First-principles data

SnS (Cmc21), -1.5% biaxial strain in the (001) plane | rev-vdW-DF2 | mean atomic volume 24.3 Å³ per atom [expt.: unstrained SnS (Pnma): volume 24.54 Å³/atom (diffraction)]
Ge₅S₃Te₂ (C2/m, monoclinic) | SevenNet-l3i5 (machine-learned potential) | mean atomic volume 22.9 Å³ per atom
In₃SbTe₂ (Immm, orthorhombic), at 2 GPa | optB88-vdW | mean atomic volume 29.1 Å³ per atom
BaY2O4 (Cmcm) | PET-MAD-S 1.6 (machine-learned potential) | mean atomic volume 15.9 Å³ per atom
AgNiP (F4̄3m, cubic) | OFR2 | mean atomic volume 14.8 Å³ per atom
Zr₂PdAuCu₂In₂ (P4̄m2, tetragonal) | MACE-MPA-0 (machine-learned potential) | mean atomic volume 18.0 Å³ per atom
BaMgPH (P6₃mc, hexagonal) | r2SCAN+D3(BJ) | mean atomic volume 22.7 Å³ per atom
Heusler ScPt₂In | DFT (PBEsol) | mean atomic volume 17.2 Å³ per atom
ZnCd₃O₄ (P4̄3m, cubic) | PET-MAD-S 1.6 (machine-learned potential) | mean atomic volume 15.0 Å³ per atom
MgIrCuGa (F4̄3m, cubic) | BLYP | mean atomic volume 15.1 Å³ per atom
HgMg3STe3 (P3m1) | r2SCAN meta-GGA | mean atomic volume 31.2 Å³ per atom
L12 Ni3Sn (Pm-3m), -1.5% biaxial strain in the (001) plane | revTPSS | mean atomic volume 12.2 Å³ per atom [expt.: unstrained Ni3Sn (Pm-3m): volume 13.03 Å³/atom (diffraction)]